Relaxed structures from a DFT study of Co on C's site in Si2CN4 (Aea2)

They can include metastable forms and reference structures, such as a clean host or a free molecule. Learned potentials proposed many of the starting structures, and made any amorphous part.

A periodic cell (11 C, 1 Co, 48 N and 24 Si atoms, charge +1, net moment 6 μB), relaxed in DD-RSH-CAM with forces of up to 0.15 eV/Å left:
84
Lattice="10.9346 0 0 5.4673 -6.963 -7.2743 5.4673 6.963 -7.2743" pbc="T T T"
C 16.392 0.018 -14.347
Co 10.378 0.059 -13.018
N 19.683 -1.066 -12.128
C 19.144 0.027 -11.961
N 13.819 -1.167 -11.903
C 13.664 0.016 -11.923
N 13.468 1.192 -11.905
N 18.818 1.154 -11.86
Si 13.166 -4.166 -9.69
Si 7.688 -4.109 -9.697
Si 10.443 -2.826 -9.71
Si 15.882 -2.824 -9.699
Si 11.442 2.841 -9.716
Si 16.952 2.785 -9.733
Si 14.189 4.133 -9.693
Si 8.712 4.169 -9.696
N 10.776 -1.172 -9.555
N 16.199 -1.183 -9.482
C 10.934 0.01 -9.539
C 16.432 -0.019 -9.522
N 16.677 1.146 -9.531
N 11.076 1.194 -9.534
N 8.94 -3.189 -8.953
N 15.68 3.635 -8.955
N 11.662 -3.759 -8.94
N 17.133 -3.722 -8.935
N 14.389 -3.218 -8.939
N 7.487 3.216 -8.938
N 12.939 3.207 -8.948
N 10.217 3.78 -8.944
Si 6.016 -4.057 -7.254
Si 11.478 -4.141 -7.275
Si 8.774 -2.805 -7.285
Si 14.202 -2.811 -7.284
Si 7.722 2.781 -7.288
Si 13.065 2.777 -7.295
Si 15.854 3.826 -7.295
Si 10.384 4.174 -7.278
N 8.432 -1.176 -7.074
N 13.759 -1.203 -7.071
C 8.307 0.004 -7.113
C 13.572 -0.031 -7.111
N 13.372 1.143 -7.113
N 8.196 1.189 -7.116
N 11.114 -5.77 -7.046
N 10.745 5.804 -7.046
N 5.26 5.499 -6.899
N 5.5 -5.594 -6.838
N 12.997 -3.791 -6.521
N 7.538 -3.71 -6.521
N 10.27 -3.177 -6.518
N 15.714 -3.09 -6.519
N 6.187 3.013 -6.516
N 11.606 3.225 -6.516
N 14.356 3.63 -6.514
N 8.879 3.796 -6.52
Si 7.668 -4.121 -4.863
Si 13.105 -4.094 -4.853
Si 10.39 -2.772 -4.853
Si 14.25 4.117 -4.874
Si 4.924 -2.797 -4.841
Si 6.043 2.753 -4.817
Si 11.474 2.851 -4.846
Si 8.734 4.159 -4.846
N 10.72 -1.131 -4.627
C 10.965 0.036 -4.633
N 11.216 1.202 -4.599
N 5.227 -1.178 -4.524
C 5.458 -0.014 -4.538
N 5.684 1.154 -4.494
N 6.156 -3.749 -4.106
N 11.623 -3.722 -4.101
N 3.43 -3.236 -4.082
N 8.891 -3.175 -4.091
N 7.529 3.194 -4.083
N 12.971 3.318 -4.083
N 4.809 3.75 -4.115
N 10.236 3.774 -4.094
C 2.721 0.025 -2.27
N 2.563 1.206 -2.275
N 2.877 -1.159 -2.23
C 8.256 -0.016 -2.187
N 8.026 1.152 -2.209
N 8.487 -1.187 -2.112

A periodic cell (12 C, 48 N and 24 Si atoms), relaxed in DD-RSH-CAM with forces of up to 0.19 eV/Å left:
84
Lattice="10.9346 0 0 5.4673 -6.963 -7.2743 5.4673 6.963 -7.2743" pbc="T T T"
C 10.936 -0.023 -14.351
C 16.398 -0.007 -14.352
N 13.865 -1.18 -11.901
N 19.345 -1.191 -11.92
C 13.669 -0.005 -11.919
C 19.132 -0.018 -11.933
N 13.473 1.17 -11.895
N 18.917 1.154 -11.906
Si 7.671 -4.157 -9.696
Si 13.141 -4.153 -9.695
Si 10.405 -2.833 -9.699
Si 15.874 -2.827 -9.695
Si 11.461 2.805 -9.697
Si 16.93 2.806 -9.695
Si 8.728 4.134 -9.697
Si 14.196 4.136 -9.696
N 10.752 -1.193 -9.488
N 16.215 -1.187 -9.478
C 10.93 -0.013 -9.511
C 16.405 -0.011 -9.497
N 11.108 1.165 -9.497
N 16.596 1.165 -9.475
N 11.637 -3.77 -8.937
N 17.101 -3.774 -8.939
N 8.9 -3.211 -8.939
N 14.371 -3.211 -8.937
N 7.497 3.194 -8.938
N 12.966 3.191 -8.939
N 15.698 3.747 -8.938
N 10.231 3.75 -8.939
Si 6.002 -4.167 -7.274
Si 11.464 -4.153 -7.271
Si 8.731 -2.825 -7.272
Si 14.205 -2.834 -7.268
Si 7.673 2.808 -7.273
Si 13.128 2.798 -7.273
Si 10.4 4.138 -7.273
Si 15.87 4.124 -7.27
N 5.674 -5.811 -7.06
N 8.381 -1.187 -7.051
C 8.205 -0.008 -7.078
C 13.662 -0.022 -7.074
N 13.422 1.146 -7.079
N 8.028 1.17 -7.066
N 10.742 5.78 -7.065
N 16.198 5.767 -7.052
N 11.118 -5.793 -7.048
N 13.899 -1.191 -7.029
N 7.506 -3.775 -6.513
N 12.969 -3.774 -6.513
N 10.235 -3.209 -6.514
N 15.704 -3.231 -6.512
N 6.17 3.186 -6.514
N 11.631 3.2 -6.513
N 14.37 3.725 -6.513
N 8.898 3.754 -6.512
Si 7.672 -4.152 -4.844
Si 13.131 -4.163 -4.847
Si 4.931 -2.836 -4.848
Si 10.407 -2.825 -4.846
Si 6.003 2.799 -4.847
Si 11.462 2.81 -4.847
Si 8.732 4.142 -4.845
Si 14.198 4.125 -4.849
C 5.468 -0.019 -4.651
N 5.241 -1.189 -4.631
N 10.745 -1.184 -4.631
C 10.933 -0.007 -4.649
N 5.696 1.152 -4.629
N 11.12 1.17 -4.627
N 6.168 -3.764 -4.087
N 11.632 -3.772 -4.086
N 3.431 -3.229 -4.085
N 8.904 -3.208 -4.088
N 7.503 3.199 -4.087
N 12.963 3.197 -4.086
N 4.767 3.736 -4.09
N 10.235 3.753 -4.087
N 2.919 -1.188 -2.218
N 8.389 -1.186 -2.197
C 2.735 -0.01 -2.233
C 8.203 -0.009 -2.223
N 2.55 1.167 -2.207
N 8.016 1.168 -2.208

A periodic cell (11 C, 1 Co, 48 N and 24 Si atoms, charge +3, net moment 2 μB), relaxed in HSE06 with forces of up to 0.10 eV/Å left:
84
Lattice="10.9346 0 0 5.4673 -6.963 -7.2743 5.4673 6.963 -7.2743" pbc="T T T"
C 16.359 0.026 -14.304
Co 10.548 -0.175 -13.055
N 19.839 -0.988 -12.203
C 19.215 0.077 -12.002
C 13.664 -0.008 -11.905
N 13.381 1.162 -11.947
N 18.788 1.164 -11.852
N 13.879 -1.184 -11.832
Si 13.143 -4.177 -9.707
Si 7.694 -4.096 -9.729
Si 10.436 -2.818 -9.715
Si 15.857 -2.835 -9.71
Si 11.423 2.828 -9.72
Si 16.953 2.783 -9.742
Si 14.179 4.121 -9.703
Si 8.707 4.174 -9.714
N 10.807 -1.184 -9.505
C 10.919 0.009 -9.497
C 16.447 -0.039 -9.516
N 16.672 1.136 -9.548
N 11.021 1.204 -9.489
N 16.238 -1.217 -9.445
N 11.633 -3.795 -8.96
N 17.096 -3.8 -8.961
N 8.913 -3.155 -8.965
N 14.358 -3.208 -8.957
N 7.496 3.202 -8.962
N 12.941 3.175 -8.973
N 15.679 3.65 -8.978
N 10.222 3.814 -8.967
Si 11.466 -4.145 -7.29
Si 6.026 -3.983 -7.282
Si 8.769 -2.795 -7.295
Si 14.167 -2.802 -7.305
Si 7.714 2.788 -7.309
Si 13.069 2.797 -7.305
Si 15.852 3.839 -7.32
Si 10.37 4.179 -7.295
N 13.747 -1.196 -7.057
C 8.292 0.005 -7.061
C 13.578 -0.011 -7.061
N 8.191 1.197 -7.085
N 11.073 -5.753 -6.984
N 8.403 -1.184 -6.985
N 13.391 1.171 -7.012
N 10.717 5.805 -7.005
N 5.542 5.432 -6.862
N 5.462 -5.56 -6.647
N 7.535 -3.752 -6.542
N 12.99 -3.807 -6.543
N 10.268 -3.156 -6.535
N 15.698 -3.099 -6.539
N 6.168 2.991 -6.53
N 11.594 3.223 -6.542
N 14.347 3.707 -6.547
N 8.86 3.815 -6.537
Si 7.651 -4.134 -4.867
Si 13.089 -4.087 -4.867
Si 10.373 -2.778 -4.865
Si 11.494 2.889 -4.87
Si 8.726 4.134 -4.854
Si 14.269 4.172 -4.897
Si 4.912 -2.803 -4.841
Si 6.023 2.749 -4.818
N 10.678 -1.114 -4.608
C 10.964 0.054 -4.615
N 11.267 1.218 -4.567
N 5.268 -1.2 -4.54
C 5.457 -0.02 -4.537
N 5.641 1.161 -4.472
N 6.131 -3.793 -4.131
N 11.605 -3.713 -4.116
N 3.409 -3.218 -4.107
N 8.874 -3.183 -4.113
N 7.524 3.165 -4.105
N 12.97 3.391 -4.102
N 4.815 3.783 -4.129
N 10.229 3.751 -4.106
C 2.731 0.036 -2.293
N 2.586 1.227 -2.319
N 2.862 -1.155 -2.227
C 8.25 -0.024 -2.176
N 8.041 1.155 -2.177
N 8.482 -1.203 -2.112

A periodic cell (11 C, 1 Co, 48 N and 24 Si atoms, charge +2, net moment 1 μB), relaxed in HSE06 with forces of up to 0.11 eV/Å left:
84
Lattice="10.9346 0 0 5.4673 -6.963 -7.2743 5.4673 6.963 -7.2743" pbc="T T T"
C 16.37 0.02 -14.299
Co 10.567 -0.174 -13.022
N 19.846 -0.99 -12.182
C 19.22 0.077 -11.991
N 13.313 1.15 -11.95
C 13.61 -0.016 -11.902
N 13.823 -1.191 -11.827
N 18.795 1.165 -11.847
Si 13.142 -4.177 -9.692
Si 7.686 -4.102 -9.718
Si 10.43 -2.82 -9.699
Si 15.85 -2.828 -9.704
Si 11.415 2.837 -9.708
Si 16.941 2.78 -9.731
Si 14.171 4.127 -9.701
Si 8.695 4.173 -9.698
N 10.804 -1.183 -9.499
C 10.915 0.012 -9.492
C 16.437 -0.037 -9.487
N 16.647 1.14 -9.516
N 11.016 1.206 -9.489
N 16.243 -1.217 -9.414
N 17.085 -3.802 -8.952
N 8.906 -3.157 -8.957
N 12.932 3.184 -8.964
N 15.675 3.665 -8.968
N 10.211 3.815 -8.954
N 11.629 -3.794 -8.948
N 14.351 -3.199 -8.947
N 7.488 3.194 -8.948
Si 11.449 -4.147 -7.274
Si 6.019 -3.985 -7.273
Si 8.759 -2.795 -7.284
Si 14.156 -2.796 -7.294
Si 7.716 2.784 -7.294
Si 13.067 2.799 -7.297
Si 15.846 3.851 -7.309
Si 10.373 4.179 -7.278
C 8.258 -0.001 -7.059
C 13.603 -0.004 -7.061
N 8.182 1.194 -7.061
N 13.443 1.182 -7.05
N 11.063 -5.756 -6.983
N 8.34 -1.193 -7.01
N 13.757 -1.191 -7.023
N 10.749 5.795 -6.998
N 5.541 5.438 -6.843
N 5.452 -5.563 -6.64
N 7.526 -3.758 -6.531
N 12.98 -3.805 -6.533
N 10.259 -3.144 -6.527
N 15.688 -3.106 -6.527
N 6.164 3.002 -6.518
N 11.589 3.204 -6.531
N 14.341 3.718 -6.535
N 8.856 3.819 -6.527
Si 7.645 -4.134 -4.852
Si 13.075 -4.084 -4.857
Si 10.373 -2.76 -4.853
Si 11.473 2.862 -4.853
Si 14.26 4.166 -4.881
Si 4.899 -2.803 -4.83
Si 6.021 2.754 -4.807
Si 8.724 4.138 -4.844
N 10.718 -1.128 -4.588
C 10.97 0.046 -4.597
N 11.232 1.218 -4.554
N 5.239 -1.192 -4.54
C 5.438 -0.015 -4.536
N 5.63 1.164 -4.472
N 6.122 -3.778 -4.116
N 11.591 -3.735 -4.106
N 3.399 -3.219 -4.094
N 8.866 -3.185 -4.103
N 7.524 3.156 -4.093
N 12.963 3.38 -4.091
N 4.811 3.781 -4.115
N 10.232 3.782 -4.1
C 2.715 0.032 -2.276
N 2.586 1.226 -2.285
N 2.837 -1.16 -2.224
C 8.242 -0.022 -2.158
N 8.045 1.159 -2.156
N 8.459 -1.202 -2.089

A periodic cell (11 C, 1 Co, 48 N and 24 Si atoms, charge +1, net moment 6 μB), relaxed in HSE06 with forces of up to 0.23 eV/Å left:
84
Lattice="10.9346 0 0 5.4673 -6.963 -7.2743 5.4673 6.963 -7.2743" pbc="T T T"
C 16.385 0.015 -14.321
Co 10.281 -0.052 -13.215
N 19.694 -1.051 -12.13
N 13.806 -1.177 -11.867
C 13.669 0.014 -11.898
C 19.161 0.046 -11.941
N 13.502 1.202 -11.88
N 18.812 1.173 -11.814
Si 13.151 -4.171 -9.705
Si 7.687 -4.114 -9.716
Si 10.432 -2.825 -9.714
Si 15.866 -2.833 -9.707
Si 11.44 2.829 -9.719
Si 16.95 2.786 -9.726
Si 14.193 4.132 -9.7
Si 8.716 4.165 -9.709
N 10.798 -1.187 -9.508
C 10.927 0.006 -9.507
C 16.446 -0.034 -9.495
N 16.666 1.142 -9.504
N 11.043 1.199 -9.493
N 16.242 -1.213 -9.441
N 11.641 -3.786 -8.956
N 17.097 -3.796 -8.956
N 8.913 -3.166 -8.967
N 14.366 -3.208 -8.951
N 7.507 3.193 -8.959
N 12.951 3.181 -8.972
N 15.689 3.668 -8.974
N 10.231 3.805 -8.964
Si 6.018 -4.053 -7.269
Si 11.463 -4.144 -7.283
Si 8.762 -2.802 -7.293
Si 14.185 -2.815 -7.292
Si 7.716 2.795 -7.296
Si 13.097 2.792 -7.305
Si 15.882 3.934 -7.311
Si 10.393 4.168 -7.289
C 8.282 0.006 -7.077
C 13.591 -0.027 -7.076
N 8.202 1.2 -7.076
N 13.418 1.157 -7.072
N 11.075 -5.761 -7.013
N 8.371 -1.187 -7.032
N 13.75 -1.213 -7.031
N 5.346 5.585 -6.992
N 10.769 5.79 -7.018
N 5.557 -5.661 -6.784
N 7.54 -3.762 -6.534
N 12.994 -3.818 -6.534
N 10.269 -3.15 -6.531
N 15.712 -3.103 -6.535
N 6.179 3.031 -6.534
N 11.611 3.2 -6.537
N 14.365 3.688 -6.537
N 8.878 3.818 -6.538
Si 7.677 -4.127 -4.857
Si 13.096 -4.098 -4.855
Si 10.391 -2.762 -4.857
Si 11.473 2.862 -4.86
Si 14.256 4.136 -4.89
Si 8.726 4.159 -4.86
Si 4.927 -2.808 -4.847
Si 6.032 2.765 -4.838
N 10.754 -1.135 -4.601
C 10.976 0.044 -4.609
N 11.206 1.221 -4.567
N 5.261 -1.195 -4.527
C 5.466 -0.017 -4.543
N 5.667 1.162 -4.495
N 6.147 -3.788 -4.123
N 11.605 -3.741 -4.109
N 3.419 -3.212 -4.106
N 8.879 -3.144 -4.111
N 7.533 3.169 -4.104
N 12.966 3.338 -4.095
N 4.808 3.76 -4.119
N 10.238 3.795 -4.11
C 2.728 0.023 -2.266
N 2.595 1.215 -2.27
N 2.863 -1.169 -2.224
C 8.245 -0.019 -2.166
N 8.046 1.162 -2.18
N 8.451 -1.2 -2.086

A periodic cell (11 C, 1 Co, 48 N and 24 Si atoms, net moment 3 μB), relaxed in HSE06 with forces of up to 0.16 eV/Å left:
84
Lattice="10.9346 0 0 5.4673 -6.963 -7.2743 5.4673 6.963 -7.2743" pbc="T T T"
C 16.382 0.01 -14.326
Co 10.345 -0.134 -13.464
N 19.739 -1.035 -12.206
C 19.196 0.047 -11.976
C 13.678 0.013 -11.882
N 13.49 1.198 -11.863
N 13.865 -1.17 -11.839
N 18.785 1.146 -11.798
Si 13.158 -4.156 -9.7
Si 7.684 -4.112 -9.717
Si 10.43 -2.829 -9.711
Si 15.878 -2.832 -9.699
Si 11.447 2.833 -9.717
Si 16.933 2.804 -9.714
Si 14.198 4.136 -9.699
Si 8.711 4.152 -9.702
N 10.777 -1.185 -9.504
C 10.927 0.006 -9.512
C 16.432 -0.022 -9.497
N 11.065 1.197 -9.492
N 16.622 1.159 -9.503
N 16.256 -1.206 -9.449
N 17.106 -3.791 -8.952
N 8.916 -3.179 -8.955
N 12.957 3.184 -8.965
N 15.689 3.7 -8.961
N 10.228 3.792 -8.954
N 11.647 -3.778 -8.944
N 14.369 -3.189 -8.945
N 7.502 3.181 -8.948
Si 5.964 -4.101 -7.26
Si 11.47 -4.145 -7.273
Si 8.74 -2.83 -7.28
Si 14.188 -2.806 -7.279
Si 7.7 2.774 -7.282
Si 13.121 2.807 -7.296
Si 15.933 4.022 -7.286
Si 10.387 4.158 -7.281
C 8.283 -0.015 -7.077
C 13.577 -0.019 -7.079
N 8.23 1.181 -7.091
N 13.446 1.17 -7.064
N 11.075 -5.765 -7.023
N 8.351 -1.21 -7.018
N 13.688 -1.212 -7.045
N 5.628 5.543 -6.976
N 10.761 5.785 -7.024
N 5.204 -5.526 -6.761
N 7.518 -3.799 -6.543
N 12.997 -3.819 -6.524
N 10.26 -3.165 -6.528
N 15.727 -3.022 -6.535
N 6.157 2.952 -6.535
N 11.62 3.205 -6.536
N 14.382 3.705 -6.55
N 8.875 3.796 -6.526
Si 7.662 -4.136 -4.862
Si 10.388 -2.773 -4.854
Si 11.489 2.867 -4.857
Si 8.733 4.161 -4.851
Si 14.273 4.155 -4.909
Si 13.099 -4.128 -4.847
Si 4.917 -2.8 -4.84
Si 6.032 2.757 -4.836
N 10.748 -1.135 -4.617
C 10.983 0.042 -4.62
N 11.226 1.217 -4.58
N 5.198 -1.18 -4.48
C 5.457 -0.013 -4.488
N 5.712 1.155 -4.425
N 6.154 -3.752 -4.11
N 11.609 -3.738 -4.103
N 3.417 -3.237 -4.095
N 8.876 -3.154 -4.112
N 7.53 3.187 -4.097
N 12.981 3.352 -4.098
N 4.805 3.747 -4.11
N 10.244 3.781 -4.103
C 2.726 0.016 -2.276
N 2.591 1.21 -2.286
N 2.874 -1.173 -2.241
C 8.233 -0.008 -2.183
N 8.053 1.177 -2.189
N 8.407 -1.194 -2.127

A periodic cell (11 C, 1 Co, 48 N and 24 Si atoms, charge -1, net moment 2 μB), relaxed in HSE06 with forces of up to 0.11 eV/Å left:
84
Lattice="10.9346 0 0 5.4673 -6.963 -7.2743 5.4673 6.963 -7.2743" pbc="T T T"
C 16.404 -0.002 -14.344
Co 10.794 -0.023 -13.653
N 19.313 -1.205 -11.862
C 13.702 0.016 -11.892
C 19.094 -0.024 -11.872
N 13.479 1.194 -11.893
N 13.939 -1.157 -11.827
N 18.878 1.154 -11.827
Si 7.663 -4.145 -9.704
Si 13.164 -4.134 -9.704
Si 10.418 -2.835 -9.719
Si 15.871 -2.803 -9.716
Si 11.461 2.828 -9.719
Si 16.931 2.828 -9.712
Si 8.716 4.137 -9.701
Si 14.208 4.149 -9.705
N 10.761 -1.189 -9.496
N 16.184 -1.163 -9.482
C 10.941 -0.003 -9.517
C 16.392 0.015 -9.504
N 11.118 1.183 -9.492
N 16.595 1.193 -9.479
N 11.649 -3.771 -8.951
N 17.116 -3.704 -8.962
N 8.913 -3.21 -8.962
N 7.506 3.171 -8.951
N 12.967 3.203 -8.962
N 15.7 3.748 -8.959
N 10.231 3.766 -8.951
N 14.367 -3.159 -8.95
Si 5.913 -4.065 -7.28
Si 11.489 -4.148 -7.281
Si 8.729 -2.852 -7.29
Si 14.189 -2.77 -7.278
Si 7.684 2.764 -7.282
Si 13.145 2.849 -7.288
Si 10.385 4.142 -7.281
Si 15.971 4.088 -7.266
N 13.633 -1.178 -7.09
C 8.305 -0.023 -7.103
C 13.574 0.018 -7.09
N 8.256 1.173 -7.125
N 11.13 -5.783 -7.044
N 15.984 -5.443 -6.97
N 8.376 -1.218 -7.037
N 13.489 1.213 -7.046
N 10.744 5.778 -7.048
N 5.901 5.449 -6.9
N 7.486 -3.784 -6.55
N 13.002 -3.789 -6.527
N 10.246 -3.208 -6.535
N 15.739 -2.907 -6.535
N 6.132 2.889 -6.54
N 11.627 3.205 -6.533
N 8.874 3.778 -6.528
N 14.386 3.778 -6.546
Si 13.135 -4.165 -4.857
Si 7.648 -4.137 -4.878
Si 10.395 -2.824 -4.863
Si 11.475 2.821 -4.861
Si 14.224 4.127 -4.875
Si 8.739 4.167 -4.861
Si 4.919 -2.769 -4.834
Si 6.023 2.765 -4.837
C 10.929 0.001 -4.652
N 10.748 -1.184 -4.639
N 11.108 1.186 -4.625
N 5.22 -1.168 -4.389
C 5.474 0.001 -4.417
N 5.728 1.169 -4.362
N 11.625 -3.768 -4.112
N 6.151 -3.748 -4.112
N 3.419 -3.215 -4.099
N 8.881 -3.181 -4.114
N 7.523 3.217 -4.101
N 12.993 3.169 -4.115
N 4.79 3.745 -4.112
N 10.251 3.777 -4.113
N 2.895 -1.19 -2.209
N 8.39 -1.177 -2.182
C 2.694 -0.009 -2.2
C 8.236 0.012 -2.214
N 2.503 1.175 -2.16
N 8.066 1.198 -2.216

A periodic cell (11 C, 1 Co, 48 N and 24 Si atoms, charge -3, net moment 2 μB), relaxed in HSE06 with forces of up to 0.14 eV/Å left:
84
Lattice="10.9346 0 0 5.4673 -6.963 -7.2743 5.4673 6.963 -7.2743" pbc="T T T"
C 16.422 -0.032 -14.326
Co 10.465 0.228 -13.355
C 19.691 -0.02 -12.267
N 19.271 1.166 -12.009
N 19.231 -1.165 -11.877
N 13.928 -1.211 -11.761
C 13.738 -0.019 -11.751
N 13.595 1.164 -11.655
Si 14.157 4.026 -9.802
Si 13.116 -4.22 -9.727
Si 7.684 -4.112 -9.668
Si 15.864 -2.906 -9.679
Si 10.42 -2.811 -9.746
Si 11.416 2.846 -9.716
Si 16.906 2.757 -9.713
Si 8.683 4.164 -9.703
N 10.917 -1.2 -9.549
C 16.445 -0.084 -9.458
C 10.957 0.001 -9.548
N 11.017 1.198 -9.493
N 16.203 -1.262 -9.431
N 16.686 1.088 -9.416
N 11.608 -3.82 -8.974
N 14.338 -3.265 -8.966
N 8.905 -3.097 -8.966
N 7.464 3.215 -8.951
N 15.642 3.666 -8.989
N 17.083 -3.851 -8.904
N 12.916 3.16 -8.942
N 10.185 3.772 -8.925
Si 11.473 -4.169 -7.29
Si 14.15 -2.851 -7.303
Si 8.841 -2.641 -7.296
Si 13.095 2.789 -7.279
Si 7.611 2.9 -7.27
Si 10.378 4.124 -7.255
Si 15.787 4.243 -7.314
Si 6.083 -3.992 -7.157
N 13.619 -1.248 -7.161
N 8.877 -0.939 -7.225
N 15.993 5.841 -7.16
C 13.52 -0.056 -7.135
C 8.427 0.165 -7.121
N 13.399 1.132 -7.071
N 11.086 -5.805 -7.048
N 8.013 1.28 -6.975
N 10.814 5.741 -7.023
N 6.104 3.208 -6.551
N 12.976 -3.839 -6.543
N 7.524 -3.284 -6.511
N 10.287 -3.197 -6.541
N 15.664 -3.036 -6.548
N 11.569 3.117 -6.51
N 14.314 3.672 -6.514
N 8.855 3.837 -6.509
N 6.247 -5.309 -6.15
Si 7.401 -4.356 -5.081
Si 13.196 -4.279 -4.87
Si 5.968 2.85 -4.893
Si 14.166 4.203 -4.879
Si 10.361 -2.96 -4.832
Si 4.866 -2.779 -4.843
Si 11.474 2.736 -4.827
Si 8.731 4.135 -4.819
N 10.773 -1.296 -4.562
N 5.131 -1.123 -4.573
C 10.961 -0.113 -4.596
C 5.395 0.042 -4.621
N 11.158 1.08 -4.592
N 5.649 1.211 -4.611
N 8.842 -3.329 -4.168
N 11.631 -3.926 -4.13
N 6.115 -3.652 -4.054
N 3.35 -3.142 -4.099
N 7.487 3.173 -4.115
N 12.965 3.175 -4.077
N 10.228 3.67 -4.077
N 4.749 3.761 -4.116
N 8.29 -1.271 -2.343
C 8.158 -0.087 -2.295
N 2.904 -1.154 -2.151
C 2.768 0.037 -2.158
N 8.001 1.11 -2.228
N 2.669 1.233 -2.134

A periodic cell (11 C, 1 Co, 48 N and 24 Si atoms, charge -4, net moment 3 μB), relaxed in HSE06 with forces of up to 0.27 eV/Å left:
84
Lattice="10.9346 0 0 5.4673 -6.963 -7.2743 5.4673 6.963 -7.2743" pbc="T T T"
C 16.399 0.038 -14.344
Co 11.355 -0.157 -13.296
C 13.066 -0.001 -12.193
N 13.749 -1.107 -11.893
N 13.611 1.164 -11.831
C 19.073 0.018 -11.723
N 18.869 1.21 -11.749
N 19.23 -1.162 -11.607
Si 7.719 -4.008 -9.799
Si 11.455 2.829 -9.755
Si 13.203 -4.148 -9.712
Si 10.467 -2.829 -9.719
Si 15.913 -2.751 -9.718
Si 16.932 2.909 -9.681
Si 14.188 4.125 -9.686
Si 8.753 4.225 -9.726
N 10.849 -1.177 -9.492
C 10.91 0.019 -9.547
C 16.364 0.09 -9.454
N 10.942 1.222 -9.545
N 16.149 -1.085 -9.405
N 16.592 1.272 -9.42
N 17.185 -3.631 -8.992
N 12.969 3.117 -8.969
N 7.526 3.273 -8.965
N 10.263 3.831 -8.978
N 11.701 -3.753 -8.925
N 8.968 -3.151 -8.944
N 14.418 -3.206 -8.948
N 15.717 3.857 -8.906
N 5.641 -5.815 -7.257
Si 6.041 -4.268 -7.33
Si 11.492 -4.114 -7.258
Si 14.267 -2.893 -7.268
Si 8.755 -2.802 -7.276
N 12.938 0.927 -7.268
Si 13.032 2.63 -7.307
Si 7.732 2.872 -7.297
Si 10.407 4.175 -7.292
N 8.225 1.248 -7.159
Si 15.763 3.992 -7.155
N 8.452 -1.135 -7.063
C 13.404 -0.169 -7.148
C 8.329 0.054 -7.13
N 10.83 5.809 -7.087
N 11.051 -5.732 -7.034
N 13.828 -1.277 -6.984
N 13.018 -3.836 -6.509
N 7.547 -3.711 -6.529
N 10.293 -3.116 -6.513
N 15.777 -3.148 -6.55
N 6.22 3.08 -6.546
N 11.598 3.207 -6.542
N 14.367 3.199 -6.501
N 8.909 3.854 -6.538
N 15.529 5.324 -6.196
Si 14.473 4.352 -5.1
Si 7.703 -4.243 -4.879
Si 4.966 -2.821 -4.893
Si 13.139 -4.137 -4.818
Si 10.391 -2.74 -4.83
Si 6.09 2.809 -4.843
Si 11.535 2.956 -4.832
Si 8.708 4.326 -4.845
N 5.237 -1.17 -4.601
N 10.737 -1.085 -4.611
C 5.531 -0.01 -4.614
C 10.938 0.106 -4.61
N 5.829 1.148 -4.569
N 11.136 1.286 -4.575
N 13.055 3.331 -4.173
N 6.185 -3.723 -4.115
N 11.64 -3.669 -4.079
N 3.446 -3.169 -4.115
N 8.894 -3.151 -4.095
N 7.605 3.147 -4.105
N 4.837 3.679 -4.059
N 10.273 3.894 -4.122
C 2.777 0.097 -2.294
N 2.648 1.281 -2.343
N 2.935 -1.101 -2.231
C 8.167 -0.024 -2.159
N 8.256 -1.221 -2.146
N 8.029 1.166 -2.149
